Computed values

Co2PdPt (C2/m) was studied in MACE-MPA-0 (machine-learned potential) (remark: without LO-TO splitting), where its highest-frequency Γ mode without LO–TO splitting equals 214 cm⁻¹.
Within optB88-vdW, SeTe3VW (P3m1) (using the WMoSeTe3 cell parameters) is found to have a magnetization M of 0.1 μB per atom.
Pd2Si (Fm-3m) (biaxially strained by +0.5% in the (001) plane) was studied in GGA-PBEsol, where its average volume per atom equals 15 Å³/atom. In the lab, unstrained Pd2Si (P-62m) shows a volume of 13.94 Å³/atom (diffraction).
Within GGA-PBE, CdMgO6Sn2 (R3) (+5.4% shear, axes [11-20] and [0001]) is found to have an electron effective mass m* of 0.22 m_0.